With PET-OMat-S (machine-learned potential), we obtain for TaPd<sub>2</sub>Al (P4/mmm, no. 123) a mean atomic volume of 15.3 Å³/atom. With HSE, we obtain for LaTiNi<sub>2</sub> (Amm2, no. 38) a mean atomic volume of 18.0 Å³/atom. With r²SCAN, we obtain for ZrAgGa (P-6m2, no. 187) a mean atomic volume of 18.3 Å³/atom. Calculations on MgYAlGe<sub>2</sub> (P3m1, no. 156) with LDA yield a mean atomic volume of 20.9 Å³/atom. With rVV10, we obtain for TiSnPtSe<sub>6</sub> (P3m1, no. 156) ((0001) plane strained biaxially by +1.2%) a mean atomic volume of 24.2 Å³/atom. Calculations on Cd2OS (P3m1) (at 1.5 GPa) with r²SCAN yield a mean atomic volume of 20.1 Å³/atom. Calculations on potassium lutetium sulfide (R-3m, no. 166) with WC yield a mean atomic volume of 24.1 Å³/atom. Measurements on it find a volume of 24.61 Å³/atom (301 K, diffraction). Calculations on epsilon-Au<sub>3</sub>In with GGA-PBEsol yield a mean atomic volume of 17.9 Å³/atom. In experiments on it, the volume is 17.98 Å³/atom (diffraction). With MACE-MPA-0 (machine-learned potential), we obtain for BeMg<sub>3</sub>Se<sub>4</sub> (I-42m, no. 121) a mean atomic volume of 24.5 Å³/atom. Calculations on Zr<sub>2</sub>VN<sub>3</sub> (C2/m, no. 12) with HISS yield a mean atomic volume of 11.3 Å³/atom. Calculations on LaHg3Al (I4mm) with GGA-PBEsol yield a mean atomic volume of 23.4 Å³/atom. Calculations on Mg<sub>6</sub>TaNbN<sub>6</sub> (Amm2, no. 38) with LDA+SOC yield a mean atomic volume of 12.6 Å³/atom. With HSE, we obtain for Ga3AlPAs3 (R3m) (at 2 GPa) a mean atomic volume of 21.7 Å³/atom. Calculations on Ga<sub>4</sub>Te<sub>3</sub>Se (P3m1, no. 156) (under an applied pressure of 1.5 GPa) with rVV10 yield a mean atomic volume of 28.8 Å³/atom. With r²SCAN, we obtain for ScPtAu (I4mm, no. 107) a mean atomic volume of 17.7 Å³/atom. With PBEsol+U, we obtain for CaMg<sub>2</sub>VO<sub>4</sub> (Cmmm, no. 65) (remark: not the ground state) a mean atomic volume of 10.7 Å³/atom.